formula	space group	system	method	remark	result	experimental value
tetragonal Ba2InO3F	P4/nmm, tetragonal	-	DFT-HSE06	-	cell volume per atom 17.4 Å³ per atom	-
rhombohedral HgGa4P4Te	R3m, rhombohedral	-	DFT-PBEsol	-	average DOS within approximately ±0.2 eV of the Fermi level 0.081 states/eV per atom	-
tetragonal MnPdN2	I-42d, tetragonal	-	DFT-r2SCAN	-	cell parameter a 4.579 Å; unit-cell edge length c 8.467 Å; D_calc 7.086 g/cc; avg. NN distance rNN 1.861 Å	-
AuZn5	Amm2	-	PET-MAD-S 1.6 (machine-learned potential)	-	Debye temperature ΘD from the average sound velocity 257.0 K	-
PtCo5Al6	Cmmm	-	DFT-r2SCAN	-	D_calc 7.572 g/cc; avg. NN distance rNN 2.447 Å; cell parameter a 4.060 Å; length of lattice vector b 12.18 Å; unit-cell edge length c 5.779 Å; mean distance between the cobalt site and the 8 closest atoms 2.480 Å	-
tetragonal B2Al3N4P	I-4m2, tetragonal	-	DFT (LDA)	doubtful	mh* (harmonic average over directions) 0.491 m₀	-
hexagonal ScTaPt4Ga2	P-6m2, hexagonal	P = 3 GPa	r2SCAN+SOC	-	average DOS within approximately ±0.2 eV of the Fermi level 0.405 states/eV per atom	-
hexagonal Bi2Ge3O9	P63/m, hexagonal	ε_biax = -3.6% in the (11-20) plane	rev-vdW-DF2	-	cell volume per atom 14.3 Å³ per atom	unstrained Bi2Ge3O9 (P63/m): volume 14.86 Å³/atom (diffraction)
In4Al3P4Bi3	R3m	-	MACE-MPA-0 (machine-learned potential)	without LO-TO splitting	highest-frequency Γ mode without LO–TO splitting 422 1/cm	-
β-zirconium	-	-	DFT-HSE06	-	cell volume per atom 22.9 Å³ per atom	volume 23.72 Å³/atom (diffraction)
anti-CdCl2-type diyttrium carbide	-	ε_biax = +1.5% in the (10-10) plane	SCAN	-	average DOS within approximately ±0.2 eV of the Fermi level 0.782 states/eV per atom; mean Fermi speed 2.273 10⁵ m/s	-
rhombohedral LiAuF2	R-3m, rhombohedral	-	rVV10	-	mh* (harmonic average over directions) 0.584 m₀	-